Calculated properties

Q: What does r2SCAN+rVV10 give for C14H15F6IrO (space group P-1)?
A: The calculated energy band gap is 2.56 eV.

Task: estimate the r2SCAN shifted to the HSE06 gap result for LiCa2SiN3 (space group P21/c).
Answer: principal refractive index at 589 nm (axis inclined 14° to c) 2.19, principal refractive index at 589 nm (20° from a) 2.21 and refractive index for 589 nm light polarised parallel to the b-axis 2.21

Q: What does DFT-r2SCAN give for RbAg2F5 (space group C2/c)?
A: The energy above hull (E_hull) is 41 meV per atom, the cohesive energy is 3.11 eV atom⁻¹ and the calculated density is 4.62 g cm⁻³.

Task: estimate the DFT-r2SCAN result for CoPd2Se2 (space group Ibam).
Answer: C11 166 GPa, C12 72.5 GPa, C13 75.6 GPa, C22 160 GPa, C23 84.2 GPa and C33 196 GPa

Task: estimate the r2SCAN+U+rVV10 result for Tl2CaMnI6 (space group R3).
Answer: distance between the nearest manganese and iodine atoms 2.90 angstrom, distance between the nearest calcium and iodine atoms 3.08 angstrom and distance between the nearest thallium and iodine atoms 3.46 angstrom

Task: estimate the r2SCAN+U result for Y2V2O7 (space group P-1).
Answer: calculated min. direct gap 0.83 eV

Q: What does DFT-r2SCAN give for CrHfN (space group P4/nmm)?
A: The mean imaginary part of the interband dielectric function from 800 to 2500 nm is 23.

Q: What does DFT-r2SCAN give for Ce2PuSb2N2 (space group C2/m)?
A: The calculated min. direct gap is 0.23 eV and the calculated band-gap energy (incl. SOC) is 0.17 eV.

Task: estimate the r2SCAN+rVV10 result for TlSb (space group C2/m).
Answer: DOS at the Fermi level (SOC included) 0.33 per eV per atom

Q: What does r2SCAN+rVV10 give for Na2AgSnBr5 (space group Cmc21)?
A: The band center ε_4p − E_VBM of occupied Br states is -2.68 eV.

Q: What does DFT-HSE06 give for PdS2 (space group P21/c)?
A: The calculated min. direct gap is 1.93 eV and the calculated band-gap energy (incl. SOC) is 1.49 eV.
In the lab, PdS2 (Pbca) shows a band gap of 0.7 eV.

Q: What does DFT-r2SCAN give for TlBeInF4 (space group P21/m)?
A: The mean net atomic charge of Tl from Bader analysis is 0.86 e, the mean net atomic charge of Be from Bader analysis is 1.78 e, the mean net atomic charge of In from Bader analysis is 0.89 e and the mean net atomic charge of F from Bader analysis is -0.88 e.

Q: What does r2SCAN+U give for NpO(SO4) (space group C2/c)?
A: The average Bader volume of Np is 17.6 Å3, the average Bader volume of S is 3.5 Å3 and the average Bader volume of O is 18.0 Å3.

Q: What does DFT-r2SCAN give for KBeAsO4 (space group I-4)?
A: The VB1–VB2 splitting is 0.00 eV.

Task: estimate the DFT-r2SCAN result for YbPd2As2 (space group I4/mmm).
Answer: principal component of the electric field gradient at the arsenic site 12.5 ×10²¹ V/m², ηQ(As) 0.00, modulus of the arsenic nuclear quadrupole coupling e²Qq/h 93.7 MHz and As NQR frequency ν_NQR (highest line) 46.8 MHz

Task: estimate the DFT-r2SCAN result for HfMnAu6 (space group C2/m).
Answer: DOS at the Fermi level (SOC included) 0.34 per eV per atom